crystal & symmetry & method & result & experimental value \\
\hline
tetragonal Na₂RbPO₄ & I4̄2m & r²SCAN+rVV10 & net spin moment 0.00 μB/atom & - \\
tetragonal Ta₂SrRb₂O₇ & I4/mmm & DFT (r2SCAN) & computed band-gap energy 2.61 eV & - \\
Li2BaSi & Pmmn & hybrid DFT (HSE06) & computed band-gap energy 0.00 eV & - \\
tetragonal Zn₄RbAs₃ & P4/mmm & hybrid DFT (HSE06) & computed minimum direct band gap 0.64 eV; density 5.17 g/cm³; ΔE vs. competing phases -22 meV per atom & band gap = 0.58 eV (polycrystal, Arrhenius fit of intrinsic resistivity above 595 K) \\